{"compound": "AgCdAlTe3", "space_group": "Cm", "system": "-0.8% biaxial strain parallel to (001)", "method": "LDA", "average electron effective mass [m0]": 0.07}
{"compound": "K4Mg4As2BiSb", "space_group": "I4mm", "method": "HSE06", "computed band-gap energy [eV]": 1.45}
{"compound": "Al3In3P2Bi3Sb", "space_group": "Pmm2", "method": "PBEsol", "formation energy [eV/atom]": -0.03}
{"compound": "2H-TaS2", "space_group": "P63/mmc", "method": "r²SCAN+D3(BJ)", "density of electronic states g(E) within roughly 0.2 eV on either side of the Fermi level [states/eV per atom]": 0.757, "energy relative to the R-3m phase [meV/atom]": -16.67}
{"compound": "TaNi3", "space_group": "P6_3/mmc", "method": "HSE06", "computed band-gap energy [eV]": 0.00}
{"compound": "Cs2IrF6", "space_group": "Fm-3m", "method": "PBEsol", "mean atomic volume [Å³/atom]": 20.1, "lab value": "Cs2IrF6 (P-3m1): volume = 18.78 Å³/atom (296 K, diffraction)"}
{"compound": "Li6UO6", "space_group": "R-3m", "system": "+1% biaxial strain parallel to (0001)", "method": "r2SCAN", "total energy per atom referenced to zero strain [meV/atom]": 1.335, "average in-plane stress (tensile positive) [GPa]": 1.848}
{"compound": "InAl5P2As4", "space_group": "P3m1", "method": "HSE06", "average electron effective mass [m0]": 0.34}
{"compound": "scheelite CaWO4", "system": "+3% biaxial strain parallel to (100)", "method": "PBEsol", "computed band-gap energy [eV]": 3.82}
{"compound": "Fe6GaTl", "space_group": "P4/mmm", "system": "+1.5% biaxial strain in the (001) plane, other dimensions held", "method": "r2SCAN", "magnetization M [μB per atom]": 1.95}
{"compound": "ordered Ca2PBr0.5I0.5", "space_group": "R-3m", "method": "PBEsol", "remark": "without LO-TO splitting", "highest optical phonon frequency at Γ [1/cm]": 309}
{"compound": "Cs2Cu2ZrTe4", "space_group": "C222", "method": "r2SCAN", "computed band-gap energy [eV]": 1.54}
{"compound": "Cr3AlN2", "space_group": "P6_3/mmc", "method": "r²SCAN+rVV10", "density of electronic states g(E) within roughly 0.4 eV on either side of the Fermi level [states/eV per atom]": 0.421, "degree of spin polarisation around E_F [%]": 6.47, "maximum local spin moment [μB]": 2.523}
{"compound": "Zr5Pt3", "space_group": "P-4m2", "method": "EAM (force field)", "remark": "without LO-TO splitting", "highest optical phonon frequency at Γ [1/cm]": 301}
{"compound": "MoSi4C5", "space_group": "R3m", "system": "+1% biaxial strain parallel to (0001)", "method": "GFN1-xTB (tight binding)", "density of electronic states g(E) within roughly 0.2 eV on either side of the Fermi level [states/eV per atom]": 0.162}
{"compound": "ordered GeS0.4Se0.4Te0.2", "space_group": "R3m", "method": "PBEsol", "remark": "doubtful: it relaxed to a cell whose proportions differ from the given one's by over 8%", "formation energy [eV/atom]": -0.21}
{"compound": "Zr3PtPdNiAl3", "space_group": "P-62c", "method": "TM", "density of electronic states g(E) within roughly 0.4 eV on either side of the Fermi level [states/eV per atom]": 0.486}
{"compound": "Ba2SrTa2O8", "space_group": "R-3m", "method": "SOGGA", "remark": "doubtful", "directional harmonic mean hole mass ⟨1/m_h*⟩⁻¹ [m0]": 2.618}
{"compound": "ordered Sn0.5Si2.5N4", "space_group": "Pm", "system": "+6.75% [010]/[001] shear strain", "method": "DD-RSH-CAM", "remark": "doubtful: differences from other cells or methods may come from unequal k-meshes, smearings or other settings", "computed direct gap E_g,dir [eV]": 5.628}
{"compound": "MgMn2Pt9", "space_group": "P4/mmm", "method": "PBEsol", "minimum optical phonon frequency ω_min at the Γ point (imaginary modes negative) [1/cm]": 62.95}
{"compound": "RuAsP", "space_group": "P2/m", "method": "SCAN+rVV10", "mean atomic volume [Å³/atom]": 15.4}
{"compound": "NaNbO3", "space_group": "Pm-3m", "system": "at 4 GPa", "method": "PBEsol", "mean atomic volume [Å³/atom]": 12.0, "lab value": "NaNbO3 (Pm-3m) at ambient pressure: volume = 12.24 Å³/atom (diffraction)"}
{"compound": "PuB12", "space_group": "Fm-3m", "system": "+3% [001] uniaxial strain", "method": "PBEsol", "mean atomic volume [Å³/atom]": 8.0}
{"compound": "Y2CrMoCSi2", "space_group": "Cm", "method": "LDA", "remark": "doubtful: it includes the strain energy of another functional's geometry", "formation energy [eV/atom]": -0.62}